First-principles data

crystal; symmetry; case; lab value; method; result
VSr3O5; Pcca, No. 54; -; -; r2SCAN+U; formation enthalpy -3.01 eV/atom
Ba2CuInS4; C2; -; -; r²SCAN; formation enthalpy -1.44 eV/atom
AlMn3Ta2; R-3m, No. 166; (11-20)-oriented surface; -; r²SCAN; work function 3.95 eV
GaIr2Fe6Ge3; P-6m2, No. 187; -; -; r²SCAN; "mass density 10.49 g/cc; signed distance to the hull of all other phases (positive above) 167 meV atom⁻¹; E_coh per atom 4.76 eV/atom; total DOS at the Fermi energy 0.50 per eV per atom"
Cs4LiMgFe2C12N12; R-3m, No. 166; (0001)-oriented surface; -; r²SCAN; E_surf 0.26 J m⁻²
Ga4Y; Pnma, No. 62; no spin; -; r²SCAN; V/N 21.0 A^3/atom
chondrodite (Mg5Si2O8F2); -; (10-2)-oriented surface; -; r²SCAN; VBM depth below vacuum 5.64 eV
alpha-PbO2-type germanium dioxide; -; -; bulk modulus 256 GPa (powder, diamond-anvil X-ray diffraction); r²SCAN; bulk modulus B0 263 GPa
MnCrO2; I-42d; -; -; r2SCAN+U; formation enthalpy -1.70 eV/atom
AgGeSiTe4; C2/c, No. 15; -; -; r2SCAN+rVV10; net spin moment 0.00 μB per atom
CTeO5; P21/c; -; -; r2SCAN+rVV10; "mass density 3.51 g/cc; signed distance to the hull of all other phases (positive above) 66 meV atom⁻¹; E_coh per atom 4.60 eV/atom"
BaGe2NbN5; R3m, No. 160; -; -; r2SCAN+rVV10; formation enthalpy -0.75 eV/atom
Mn5SiO12; Cmmm, No. 65; -; -; r2SCAN+U; computed Eg 0.66 eV
Ni4SbAs3; P-3m1; -; -; GGA-PBEsol; bulk modulus B0 146 GPa
Nb2Te3; C2/m, No. 12; -; -; r2SCAN+rVV10; bulk modulus B0 55 GPa
Cu2RuCa3; P-1, No. 2; -; -; r²SCAN; formation enthalpy 0.00 eV/atom